GdMn6Sn6 (P6/mmm): calculated and measured properties

Lattice constant a. Calculations give 5.46 Å with PBE+U. In the lab it is 5.54 Å (hexagonal HfFe6Ge6 type, single crystal, single-crystal X-ray diffraction).

Lattice constant c. Calculations give 9.004 Å with PBE+U. In the lab it is 9.029 Å and 9.032 Å (hexagonal HfFe6Ge6 type, single crystal, single-crystal X-ray diffraction).

Net moment. Calculations give 0.446 μB/atom with PBE+U. Experiment gives 0.4692 μB (saturation moment per atom, magnetization).